First-principles data

1. tetragonal Hf8Ru3Ni intermetallic (P4/mmm): GGA-PBEsol (remark: without LO-TO splitting) highest Γ-point phonon frequency 183 cm^-1
2. orthorhombic Mn5PtPdNi3 intermetallic (Amm2): PET-OMat-S (machine-learned potential) (remark: without LO-TO splitting) highest Γ-point phonon frequency 257 cm^-1
3. monoclinic K3AlP2 (potassium aluminum phosphide) (C2/c): MACE-MPA-0+D3(BJ) (machine-learned potential) (remark: doubtful: it relaxed to a cell whose proportions differ from the given one's by over 8%) min. optical phonon freq. at Γ (imag. as negative) 21.54 cm^-1
4. orthorhombic Rh5Ni3 intermetallic (Cmmm): r²SCAN net spin moment 0.74 μB/atom
5. cubic PuB12 (plutonium boride) (Fm-3m): GGA-PBEsol lattice parameter a 7.417 Å, crystallographic density Dx 6.085 g/cm3, average nearest-neighbor distance ⟨dNN⟩ 1.778 Å, shortest center-to-vertex distance in the B coordination polyhedron 1.697 Å, distance from boron to the furthest atom in its first coordination sphere 1.774 Å [experiment: a = 7.484 Å (fcc), density 5.842 g/cm³ (fcc)]
6. trigonal Hf2TaS5Te (P3m1), +1.6% biaxial strain in the (0001) plane, other dimensions held: LDA near-Fermi-level density of states (DOS, window half-width ≈ 0.2 eV) 0.397 states/eV per atom
7. tetragonal ZrMnPd6 intermetallic (P4/mmm), on the lattice of TaMnPd6: OFR2 net spin moment 0.54 μB/atom
8. CaHfSiO5 (C2/c): MS2 (remark: doubtful) hole effective mass mh* harmonically averaged over directions 1.388 m_e
9. inverse perovskite Sr3SnO: optB88-vdW compression modulus 50 GPa
10. VFe2Ge (I4/mmm): PET-OMat-S (machine-learned potential) mean atomic volume 11.7 Å³/atom
11. tetragonal CsZn4As3 (cesium zinc arsenide) (P4/mmm): MS1 formation energy -0.29 eV atom⁻¹
12. tetragonal Ir2Ni4Sn2C (iridium nickel tin carbide) (P4/mmm): GGA-PBEsol near-Fermi-level density of states (DOS, window half-width ≈ 0.2 eV) 0.643 states/eV per atom
13. monoclinic Pb2Zn2SSe3 (Cm): SCAN+rVV10 formation energy -0.52 eV atom⁻¹
14. triclinic C24H20ClNO2Se2 (P-1): rVV10 formation energy -0.12 eV atom⁻¹
15. tetragonal TiRh4In3 intermetallic (I4/mmm): r²SCAN lattice parameter a 4.310 Å, unit-cell parameter c 13.83 Å, crystallographic density Dx 10.39 g/cm3, average nearest-neighbor distance ⟨dNN⟩ 2.740 Å
16. Mg2Zn4Se5Te (Cm), +2% biaxial strain in the (100) plane: PET-OMAD-S (machine-learned potential) mean atomic volume 25.2 Å³/atom
17. orthorhombic NiPt intermetallic (Pmma), at 9 GPa: MS1 calculated energy band gap 0.00 eV [experiment: Pt0.5Ni0.5 (alloy, disordered fcc, Fm-3m) at ambient pressure: band gap 0 eV (a metal, no gap)]
18. AlVSe4 (P2/m): rev-vdW-DF2 near-Fermi-level density of states (DOS, window half-width ≈ 0.2 eV) 0.470 states/eV per atom, spin polarization around the Fermi energy 29.81 %, largest local spin magnetic moment μ_spin 0.290 μB
19. cubic AgPd2Zn intermetallic (Fm-3m), started as Fm-3m: optB88-vdW mean atomic volume 15.7 Å³/atom
20. monoclinic CdMnSe2 (cadmium manganese selenide) (Cm): r²SCAN mean atomic volume 27.0 Å³/atom
21. cubic Laves phase TaCo2: HLE17 net spin moment 1.13 μB/atom
22. CuZrF6 (R-3): r2SCAN+D3(BJ) mean atomic volume 13.4 Å³/atom
23. Na3TaF8 (C2/c), at 2 GPa: LDA mean atomic volume 11.2 Å³/atom [experiment: Na3TaF8 (C2/c) at ambient pressure: volume 12.28 Å³/atom (153 K, diffraction)]
24. MnNiGe4 (P4/mmm): GGA-PBEsol calculated energy band gap 0.00 eV
25. monoclinic Cs4MgCdSn2 intermetallic (C2/m), C2/m order with 33% unlike pairs: TM (remark: doubtful: it includes the strain energy of another functional's geometry) formation energy -0.19 eV atom⁻¹
26. dolomite-type MgCdC2O6, -4.5% uniaxial strain along [11-20]: TASK calculated energy band gap 5.34 eV
27. SrMgZnF6 (P312), +1% biaxial strain in the (0001) plane: PET-MAD-S 1.6+D3(BJ) (machine-learned potential) mean atomic volume 13.9 Å³/atom
28. LuScCu2O2Se2 (P4mm): GGA-PBEsol (remark: without LO-TO splitting) highest Γ-point phonon frequency 553 cm^-1
29. hexagonal InBi intermetallic (P6_3/mmc): MS2 (remark: doubtful: it includes the strain energy of another functional's geometry) formation energy 0.07 eV atom⁻¹
30. cubic C4H12Br4FeP (F-43m), at 1.5 GPa: HISS hole effective mass mh* harmonically averaged over directions 0.870 m_e, largest local spin magnetic moment μ_spin 4.052 μB
31. tetragonal SrMnP (strontium manganese phosphide) (P4/nmm), at 4.5 GPa: r²SCAN near-Fermi-level density of states (DOS, window half-width ≈ 0.2 eV) 0.371 states/eV per atom, spin polarization around the Fermi energy -45.07 %, largest local spin magnetic moment μ_spin 2.062 μB, orbital magnetic moment of the most magnetic element 0.021 μB
32. monoclinic TiAu6Sn intermetallic (C2/m), +2.25% biaxial strain in the (001) plane, other dimensions held: r²SCAN calculated energy band gap 0.00 eV